DFT results

At the r2SCAN level, VN (space group P-6m2) (on the lattice of TaN) (remark: doubtful) shows an electronic density of states near the Fermi level (within about 0.2 eV) of 0.145 states/eV per atom.
At the PBEsol level, rock-salt magnesium selenide (space group Fm-3m, no. 225) shows a V/N of 20.2 Å³ per atom.
At the r2SCAN level, CN3Nb4 (space group P4/mmm, no. 123) shows a V/N of 10.9 Å³ per atom.
At the PET-OMAD-S (machine-learned potential) level, B2 AlIr shows a V/N of 13.4 Å³ per atom.
According to PBEsol, GeO2Pt (space group R-3m, no. 166) has a V/N of 12.2 Å³ per atom.
At the LDA level, BaMg2Sb2 (space group P-3m1) shows a K0 of 43 GPa.
According to PET-OMat-S (machine-learned potential), AgPt2Ti (space group P-6m2, no. 187) has a K0 of 139 GPa.
According to PBEsol, LuBi2O4Br (space group P4/mmm) has a Voigt–Reuss–Hill shear modulus of 43.42 GPa, a Hill-averaged Young's modulus of 109.7 GPa, a C11 of 174.7 GPa, a C12 of 97.35 GPa and a C13 of 35.04 GPa.
According to PBEsol, ScIn2GaN4 (space group R-3m) has an E_form of -0.46 eV/atom.
According to PBEsol, diyttrium carbide (space group R-3m, no. 166) (+1.5% biaxial strain parallel to (0001)) has an electronic density of states near the Fermi level (within about 0.2 eV) of 0.968 states/eV per atom, an average Fermi velocity of 2.101 10⁵ m/s, an intraband plasma energy for polarisation parallel to the c axis of 1.627 eV, a ρ × λ (directional average) of 18.59 10⁻¹⁶ Ω m², a product of resistivity and electron mean free path in the ab plane of 14.81 10⁻¹⁶ Ω m² and a ρ × λ parallel to the c axis of 38.05 10⁻¹⁶ Ω m².
At the GLLB-SC level, BGaPSb (space group P3m1, no. 156) (+3% biaxial strain parallel to (0001)) shows a directional harmonic mean hole mass ⟨1/mh*⟩⁻¹ of 0.223 m_0.
In experiments on GeTe (Fm-3m) at ambient pressure, the volume is 26.81 Å³/atom (diffraction). At the r2SCAN level, rhombohedral germanium telluride (at 3 GPa) shows a V/N of 25.6 Å³ per atom.
At the PET-MAD-S 1.6 (machine-learned potential) level, antifluorite lithium selenide (uniaxial strain ∥ [111]: +2%) shows a Tr(κL)/3 at 300 K of 9.802 W m⁻¹ K⁻¹, a basal-plane (⊥ c) lattice thermal conductivity at T = 300 K of 10.11 W m⁻¹ K⁻¹, a c-axis lattice thermal conductivity at 300 K of 9.198 W m⁻¹ K⁻¹ and a directionally averaged lattice thermal conductivity at 300 K without isotope scattering of 10.56 W m⁻¹ K⁻¹.
At the LAK level, CNNaO (space group R3m, no. 160) (+2% biaxial strain parallel to (11-20)) shows a calculated minimum direct energy gap of 4.775 eV.
According to PBEsol, ZrTi2B6 (space group R-3m) has a K0 of 257 GPa.
Experimentally, unstrained LiAg (Pm-3m) has a volume of 15.90 Å³/atom (diffraction). According to r2SCAN, CsCl-type LiAg (space group Pm-3m) (-1% biaxial strain in the (110) plane) has a V/N of 15.3 Å³ per atom.
At the PBEsol level, 3R-copper gallium oxide (at 15 GPa) shows a C33 of 644.3 GPa, a C44 of 18.54 GPa and a Voigt-Reuss-Hill Poisson ratio ν_VRH of 0.381.
According to r2SCAN, RhRu (space group P4/mmm, no. 123) has a calculated VBM–CBM gap of 0.00 eV.
At the PBEsol on HSE06 bands with spin–orbit coupling level, ordered Sc0.5In0.5N (space group P3m1, no. 156) (-3% biaxial strain parallel to (0001)) shows an electron mobility averaged over all directions at 300 K of 640.6 cm² V⁻¹ s⁻¹, a directionally averaged electron mobility in the plane of the applied strain at T = 300 K of 739.6 cm² V⁻¹ s⁻¹, a cross-plane electron mobility (normal to the strained plane, 300 K) of 442.6 cm² V⁻¹ s⁻¹, a μh (300 K, directional average) of 23.81 cm² V⁻¹ s⁻¹ and a μh (strain-plane average, 300 K) of 35.19 cm² V⁻¹ s⁻¹.
At the EAM (force field) level, C15 W2Zr shows a lowest Γ-point phonon frequency excluding acoustic modes (imaginary reported as negative) of 87.38 cm⁻¹.
At the PBE level, RuAgCu2 (space group P4/mmm) shows a calculated VBM–CBM gap of 0.00 eV.
At the r2SCAN level, W2BSi (space group P-6m2) shows a K0 of 267 GPa.
At the PBEsol level, CuAl (space group P63/mmc) shows a ρ × λ (directional average) of 9.655 10⁻¹⁶ Ω m², a product of resistivity and electron mean free path in the ab plane of 9.390 10⁻¹⁶ Ω m², a ρ × λ parallel to the c axis of 10.23 10⁻¹⁶ Ω m², a Voigt-Reuss-Hill Poisson ratio ν_VRH of 0.331, an isotropic aggregate VP of 5.674 km/s and a transverse acoustic velocity vT in polycrystalline form of 2.852 km/s.
According to PBEsol, indium fluoride (space group R-3c, no. 167) has an electron band mass of 0.49 m_0.
When BaS (Fm-3m) at ambient pressure is measured, the density is 4.25 g/cm³. When BaS (face-centered cubic, Fm-3m) at ambient pressure is measured, a = 6.37 Å. At the PBEsol level, NaCl-type barium sulfide (at 1.5 GPa) shows an a of 6.268 Å, a volumetric mass density of 4.569 g/cc, an average nearest-neighbour interatomic distance of 3.134 Å, a d_min(Ba–first shell) of 3.134 Å, a longest center-to-vertex distance in the Ba coordination polyhedron of 3.134 Å and a ΔV/V0 of -2.954 %.
According to PBEsol, Al2InP3 (space group P3m1, no. 156) (remark: without LO-TO splitting) has a maximum zone-center phonon frequency (no LO-TO splitting) of 437 cm⁻¹.
At the PBEsol level, CoNiSn2 (space group P4/mmm, no. 123) shows an electronic density of states near the Fermi level (within about 0.2 eV) of 0.677 states/eV per atom, an average Fermi velocity of 3.697 10⁵ m/s, a Voigt–Reuss–Hill shear modulus of 22.16 GPa, a Hill-averaged Young's modulus of 63.10 GPa, a C11 of 177.2 GPa and a C12 of 121.5 GPa.
At the r2SCAN level, ordered Ge0.75Si0.25 (space group P-4m2, no. 115) (+3% (001) biaxial strain, out-of-plane dimension fixed) shows an average nearest-neighbour interatomic distance of 2.469 Å, a d_min(Ge–first shell) of 2.459 Å and a longest center-to-vertex distance in the Ge coordination polyhedron of 2.497 Å.
Measurements on TiH2 (I4/mmm) find a bulk modulus of 146 GPa (powder, synchrotron X-ray diffraction in a diamond anvil cell to 34 GPa). According to PBEsol, tetragonal titanium hydride (at 6 GPa) has a K0 of 174 GPa.
When unstrained ZnO (wurtzite, P63mc) is measured, the hole mass is 0.59 m_e. According to PBE, wurtzite ZnO (space group P63mc) (+2% biaxial strain in the (0001) plane) has a directional harmonic mean hole mass ⟨1/mh*⟩⁻¹ of 0.387 m_0, an E_strain of 6.413 meV atom⁻¹ and a mean in-plane stress (negative in compression) of 4.035 GPa.
Experimentally, K2SiF6 (Fm-3m) has a = 8.17 Å (K2PtCl6 type) and a density of 2.66 g/cm³ (cubic). According to PBEsol, cubic potassium fluorosilicate (space group Fm-3m, no. 225) has an a of 8.071 Å, a volumetric mass density of 2.783 g/cc and an average nearest-neighbour interatomic distance of 1.967 Å.
According to SCAN, LuYO3 (space group P3m1) (on the lattice of LaYO3) has a calculated VBM–CBM gap of 4.05 eV.